ZnMnS<sub>2</sub> [P4/mmm] was studied in LDA, where its magnetization M equals 1.00 μB per atom.

A (100) film of IrCo2Ni (about 10 Å thick ({100} on the underlying tetragonal axes), with Pt for the outermost Co) was studied in r2SCAN, where its magnetization M equals 1.25 μB per atom.

Within r2SCAN, Sr-122(101) surface [I4/mmm] (7.5 Å thick film) is found to have a magnetization M of 1.00 μB per atom.

Within HSE06, a sheet of chromium silicon telluride [R-3] (3-layer stack) is found to have a magnetization M of 0.60 μB per atom.

MnGe [P213] was studied in rSCAN, where its magnetization M equals 1.09 μB per atom. Experiment gives it a saturation moment per atom of 0.95 μB (B20, in a saturating field, 5 K, approximate; field-induced technical saturation above about 13 T, helimagnet, magnetization curves).

Within optB88-vdW+U, ilmenite NiTiO3 [R-3] (remark: not the ground state) is found to have a magnetization M of 0.40 μB per atom. When NiTiO3 (R-3) is measured, the saturation moment per atom is 0.446 μB (in a saturating field, 1.5 K, pulsed-field magnetisation).

Within PBE, Mn<sub>2</sub>Hf [P6<sub>3</sub>/mmc] is found to have a magnetization M of 0.31 μB per atom.

Within LDA, NiAs-type chromium antimonide(11-20) surface (4.0 Å thick film) is found to have a magnetization M of 1.47 μB per atom.

Within PBE, the (0001) surface of Ni2O3 [R-3c] (6.6 Å film) is found to have a magnetization M of 0.40 μB per atom.

Within HSE03, the (110) surface of K2MgMnF6 [C2/m] (12.4 Å film) is found to have a magnetization M of 0.50 μB per atom.

The (100) surface of LiCoAs [P4/nmm] (5.6 Å film) was studied in PBE, where its magnetization M equals 0.12 μB per atom.

Sn<sub>2</sub>CoMn(110) surface [Fm-3m] (6.7 Å thick film) was studied in PBEsol (remark: not the ground state), where its magnetization M equals 1.04 μB per atom.

Within PBEsol, the (100) surface of rutile VO2 [P42/mnm] (11.5 Å film) is found to have a magnetization M of 0.33 μB per atom.

NiCo<sub>2</sub>Mn(110) surface [Pmm2] (8.2 Å thick film) was studied in PBE, where its magnetization M equals 1.84 μB per atom.

Within LDA, a sheet of VZrSe<sub>2</sub>Te<sub>2</sub> [Pm] (2-layer stack) is found to have a magnetization M of 0.18 μB per atom.

KCrSbAsS7 [P1] was studied in r2SCAN, where its magnetization M equals 0.27 μB per atom.